crystal	symmetry	functional	result	observed
KLiTe	P4/nmm	DFT-LDA	volume 27.4 Å³ per atom	volume 30.12 Å³/atom (diffraction)
VFe2Al	Fm-3m	PET-OMAD-S (machine-learned potential)	volume 11.2 Å³ per atom	-
InAlSb2	R3m	GGA-PBEsol	formation energy -0.08 eV per atom	-
Ta	Im-3m	GGA-PBE	density of states within about 0.2 eV of the Fermi level 1.354 states/eV per atom; mean Fermi velocity 5.860 10⁵ m/s; Drude plasma energy (mean over directions) 8.694 eV; resistivity times mean free path, ρλ (mean over directions) 4.289 10⁻¹⁶ Ω m²	plasma energy 7.2 eV (295 K, Drude fit)